DFT results

Task: estimate the PBE result for B2Ir2Sn [Fddd].
Answer: formation energy -0.07 eV per atom

Q: What does r²SCAN give for EuClF [P4/nmm]?
A: The formation energy is -3.50 eV per atom.

Task: estimate the r2SCAN+D4 result for Hg2NBr [P63/mmc].
Answer: density 7.79 g/cm³ and energy above competing phases 474 meV/atom

Task: estimate the r²SCAN result for F6InIr [Fm-3m].
Answer: net magnetic moment 0.00 μB per atom

Q: What does vdW-DF-cx give for calcium chloride hydroxide (Ca(OH)Cl) [P63mc]?
A: The net magnetic moment is 0.00 μB per atom.

Task: estimate the PBE0 result for F8Hg3Sr [Pm-3m].
Answer: calculated band gap 4.37 eV

Task: estimate the r²SCAN result for NiRh2Al3 [P4/mmm].
Answer: formation energy -0.99 eV per atom

Q: What does HSEsol give for Tl2AuInS4 [I4/mcm]?
A: The formation energy is -0.36 eV per atom.

Task: estimate the PBE result for As2CaMn2 [P-3m1].
Answer: formation energy -0.56 eV per atom

Q: What does r²SCAN give for Pd3SmTl5 [Amm2]?
A: The density is 11.95 g/cm³, the energy above competing phases is 95 meV/atom and the states at Fermi level is 0.49 per eV per atom.

Q: What does r²SCAN give for CaLi3Mg2N3 [R3m]?
A: The density is 2.39 g/cm³, the energy above competing phases is 77 meV/atom and the cohesive energy is 3.44 eV/atom.

Q: What does r2SCAN+rVV10 give for CoFeIr2 [P4/mmm]?
A: The calculated band gap is 0.00 eV.

Task: estimate the r2SCAN+rVV10 result for NaCl-type erbium bismuthide.
Answer: density 10.37 g/cm³, energy above competing phases -311 meV/atom and states at Fermi level 0.12 per eV per atom

Task: estimate the DD-r2SCANH with spin-orbit coupling result for Li2O6SbTa [R3].
Answer: excess of the least direct gap over the band gap by DD-r2SCANH 0.41 eV

Q: What does r²SCAN give for Co2NiSi [F-43m]?
A: The density is 7.89 g/cm³, the energy above competing phases is 95 meV/atom, the cohesive energy is 4.92 eV/atom and the states at Fermi level is 0.43 per eV per atom.

Task: estimate the r²SCAN result for Be2FP [R-3m].
Answer: formation energy -1.38 eV per atom

Q: What does r²SCAN give for CsAgPdTe2 [P2/m]?
A: The volume is 31.5 Å³ per atom.

Q: What does PBEsol, at 300 K with vibrations give for t-lanthanum vanadate?
A: The volume at 300 K with vibrations by PBEsol is 15.02 Å³ per atom.
Experiment gives LaVO4 (P21/c) a volume of 13.91 Å³/atom (diffraction).

Task: estimate the r²SCAN result for LuPt2Th [Pmn21].
Answer: formation energy -1.33 eV per atom

Q: What does r²SCAN give for C4MoV3 [Pm-3m]?
A: The net magnetic moment is 0.00 μB per atom.

Task: estimate the r2SCAN+D4 result for BiBrCl2 [P21/c].
Answer: volume 28.1 Å³ per atom

Q: What does r²SCAN give for filled skutterudite Fe4NdP12?
A: The bulk modulus is 165 GPa.

Q: What does r2SCAN+rVV10 give for BaO3S2 [P-1]?
A: The volume is 18.6 Å³ per atom.

Task: estimate the r²SCAN result for Al3Mn8Nb3Zn2 [I4/mmm].
Answer: formation energy -0.17 eV per atom